Calculated properties

Formula & Symmetry & Case & measured & Method & Theoretical Eg^dir [eV] \\
\hline
ordered Cd0.25Zn0.75O & P3m1 & (11-20) face, thickness t = 6.6 Å & Cd0.25Zn0.75O (alloy, P63mc): band gap 2.46 eV (film, near-band-edge luminescence) & DFT-r2SCAN & 1.487 \\
Al6As5P & Cm & (010) face, thickness t = 18.1 Å & - & DFT-r2SCAN & 1.840 \\